DFT results

PBEsol predicts that Y3LiCu2 (P4/mmm, no. 123) has a theoretical band gap of 0.00 eV.
r²SCAN gives LaCu (R-3m) a volume of 26.2 Å³ per atom.
LC-ωPBE predicts that Lu2S2Te (Immm, no. 71) has a theoretical band gap of 6.90 eV.
PBEsol gives manganese aluminum (Pm-3m, no. 221) (+0.8% isotropic strain within the (110) plane) a lowest optical phonon at the zone centre (negative if imaginary) of 331.1 cm⁻¹.
HSE06 predicts that In2PAs (P3m1) has a theoretical band gap of 0.82 eV.
PBEsol predicts that Mo3Co2Ni (P-6m2, no. 187) has a bulk modulus of 255 GPa.
r²SCAN predicts that InAlB2As4 (Pmm2, no. 25) (constrained to the InAlB2P4 lattice) has a mean distance to the nearest neighbour of 2.150 Å and a mean distance from the As site to its first shell of neighbours of 2.126 Å.
PBEsol predicts that Ru5Ni (P-6m2, no. 187) (constrained to the Ru5Pt lattice) has a resistivity from phonons at 300 K (in the basal plane) of 11.33 μΩ cm, a resistivity from phonons at 300 K (along c) of 17.42 μΩ cm, an electron-phonon coupling constant λ of 0.465 and an electrons' mean free path at 300 K of 5.062 nm.
optB86b-vdW gives V2Ru5Ir (Amm2) (remark: doubtful: it includes the strain energy of another functional's geometry) an energy of formation of -0.19 eV per atom.
PET-OMAD-S (machine-learned potential) gives CuAgZnGeS4 (I-4, no. 82) (strained +3.38% in shear between [110] and [001]) an energy relative to the unstrained cell of 2.631 meV/atom and a shear stress of 1.271 GPa.
r²SCAN gives antiperovskite Gd3AlC a lowest optical phonon at the zone centre (negative if imaginary) of 65.29 cm⁻¹.
mBEEF gives ZnTe (F-43m) (+2.25% shear strain between [001] and [110]) an energy relative to the unstrained cell of 2.283 meV/atom and a shear stress of 0.663 GPa.
vdW-DF3-opt1 gives Y2CBr2 (R-3m, no. 166) (remark: doubtful: it includes the strain energy of another functional's geometry) an energy of formation of -1.58 eV per atom.
In the lab, WB2 (P6/mmm) shows a volume of 8.03 Å³/atom (diffraction). r²SCAN predicts that AlB2-type WB2 (P6/mmm) has a volume of 8.7 Å³ per atom.
AM05 gives AuCuGa2O4 (P-6m2) (at 4 GPa) a volume of 11.2 Å³ per atom.
SevenNet-l3i5 (machine-learned potential) gives ordered Cs0.5Rb1.5Te (P-4m2, no. 115) an energy of formation of -1.03 eV per atom.
r²SCAN gives NbWRu6Si4 (I4/mmm, no. 139) a bulk modulus of 284 GPa.
LDA gives Sr2Ag (Pnnm, no. 58) (P = 2 GPa) a density of states within about 0.2 eV of the Fermi level of 0.694 states/eV per atom.
PBEsol predicts that PdAl2 (Fm-3m) has a bulk modulus of 120 GPa.
PBEsol gives Ba4SbTe2Br (I4/mmm, no. 139) a volume of 41.1 Å³ per atom.
HISS gives SrMgAg2 (R-3m, no. 166) a lowest optical phonon at the zone centre (negative if imaginary) of 78.92 cm⁻¹.
TASK predicts that K2LiI2Br (Immm, no. 71) (remark: doubtful) has a hole mass (harmonic mean over directions) of 1.482 m_e.
PBEsol gives K4NiSb2S8 (P-1, no. 2) (remark: without LO-TO splitting) a top optical phonon of 389 cm⁻¹.
PET-MAD-S 1.6 (machine-learned potential) predicts that ZnGa2STe2Se (P1) (-1.6% biaxial strain in the (100) plane) has an energy relative to the unstrained cell of 3.392 meV/atom and a mean in-plane stress, positive in tension of -1.287 GPa.